Calculated properties

3R-MoS2 (R3m), sheet, 2 layers by DFT-LDA -> calculated band gap 1.2 eV
wurtzite aluminium nitride by GGA-PBE -> calculated band gap 4.4 eV; vs experimental value: band gap 6.02 eV
In2AlPAs2 (010) (No. 44), 6.2 Å thick film by SCAN -> calculated band gap 0.8 eV
ordered Al0.5In0.5N (11-20) (No. 160), 9.9 Å thick film by HSE06@PBE -> calculated band gap 2.0 eV; vs experimental value: Al0.5In0.5N (alloy, wurtzite, P63mc): optical gap 2.56 eV (film, sputtered on sapphire, degenerate n-type 10^20-10^21 cm-3, Burstein-Moss shifted)
CdIn4As4S (11-20) (No. 160), 8.7 Å thick film by PBE+D3(BJ) -> calculated band gap 0.9 eV
MgZnO2 (P3m1), (11-20) surface, 9.8 Å film by GGA-PBE -> calculated band gap 2.1 eV; vs experimental value: MgZnO2 (alloy, P63mc): band gap 4.5 eV (film)
ScGaP2O8 (No. 81) by GGA-PBE -> calculated band gap 5.1 eV
In2GaAlP4 (Pm) by SCAN -> calculated band gap 1.4 eV; vs experimental value: Al0.25Ga0.25In0.5P (alloy, F-43m): band gap 2.25 eV (disordered alloy, at direct-indirect crossover composition)
B1 lead monoselenide by SCAN -> calculated band gap 0.6 eV; vs experimental value: band gap 0.26 eV (295 K, optical absorption edge)
MgZn4S3O2 (No. 44) by GGA-PBEsol -> calculated band gap 0.8 eV
ordered Mg0.5Zn0.5F2 (No. 65) by HSE06@PBE -> calculated band gap 7.3 eV
4H-carborundum (10-10) (No. 186), hydrogen-terminated film, 8.0 Å thick by PBE0@PBE -> calculated band gap 4.4 eV; vs experimental value: bulk SiC (4H, P63mc): band gap 3.2 eV (scanning tunnelling spectroscopy)
HfZrSe2Te2 (No. 10), 2D sheet, 2 ML by DFT-LDA -> calculated band gap 0.0 eV
lithium silver germanide (LiAg2Ge), (110)-oriented slab, t ≈ 9 Å, outermost Ag atoms replaced with In by SCAN -> calculated band gap 0.0 eV
β-trisilicon tetranitride by PBE0@PBE -> calculated band gap 6.4 eV; vs experimental value: Si3N4 (amorphous): band gap 5.0 eV (approximate value)
indium gallium aluminum phosphide (InGaAl4P6) (No. 156) by HSE06@PBE -> calculated band gap 1.8 eV
ZrO2 (P42/nmc), (100) surface, 7.2 Å film by HSE06@PBE -> calculated band gap 5.4 eV; vs experimental value: bulk ZrO2 (tetragonal, P42/nmc): band gap 5.8 eV
intermetallic Co4Ag5Sn3 (No. 156) by GGA-PBEsol -> calculated band gap 0.0 eV
ordered AlP0.5As0.5 (No. 160) by PBE+D3 -> calculated band gap 1.4 eV
ordered Zr0.5Ti0.5O2 (100) (No. 31), 3.9 Å thick film by PBE+U -> calculated band gap 4.3 eV; vs experimental value: bulk Zr0.5Ti0.5O2 (alloy, Pbcn): band gap 3.65 eV (diffuse reflectance at room temperature)
sodium copper antimonide (Na5CuSb2) (No. 166) by r²SCAN -> calculated band gap 0.7 eV
cesium cadmium mercury bromide (Cs2CdHgBr6) (No. 225) by HSE -> calculated band gap 0.7 eV
ordered GaTe0.5Se0.5, 2D sheet by GGA-PBE -> calculated band gap 1.2 eV
Hf2Si (dihafnium silicide) (No. 140) by WC -> calculated band gap 0.0 eV
HfZrBr6Cl2 (No. 1) by PBE0 -> calculated band gap 4.7 eV
ordered Sn0.5Si0.5O2 (No. 20) by GGA-PBE -> calculated band gap 3.1 eV
PtNiGeSi (Pmn21), (100) surface, 5.3 Å film by PW91 -> calculated band gap 0.0 eV
ordered Ga0.25Al0.75As (11-20) (No. 164), 7.5 Å thick film by r²SCAN -> calculated band gap 0.0 eV; vs experimental value: bulk Ga0.25Al0.75As (alloy, F-43m): band gap 2.0 eV (300 K, indirect, Schottky barrier photoresponse)
Ge3H, sheet, with Cl for the outermost H by GGA-PBEsol -> calculated band gap 0.2 eV
AlGa3TeSeS2 (No. 1) by HSE06@PBE -> calculated band gap 2.1 eV
In5P3Sb2 (Imm2), (100) surface, 8.6 Å film by GGA-PBEsol -> calculated band gap 1.0 eV
GaNbO4 (Cmmm), (010) surface, 10.0 Å film by HSE06@PBE -> calculated band gap 3.6 eV